DFT results

compound & space group & expt. & method & incompressibility [GPa] \\
\hline
VO2(B) & C2/m & VO2 (C2/m): bulk modulus = 129.1 GPa (nanostructure, X-ray diffraction in a diamond anvil cell) & r²SCAN+U & 178 \\
SrLaInO4 & Pmc21 & - & DFT (r2SCAN) & 127 \\
Ta5Ga3 & I4/mcm & - & DFT (r2SCAN) & 196 \\
CaGe2 & P-3m1 & - & r²SCAN+rVV10 & 58 \\
MgHg2Se3 & Imm2 & - & r²SCAN+rVV10 & 52 \\
Li7W5O16 & P-1 & - & r²SCAN+U & 81 \\
La4AuCl3 & I4/mmm & - & r²SCAN+rVV10 & 64 \\
AgZnInSe3 & C2221 & - & DFT (r2SCAN) & 56 \\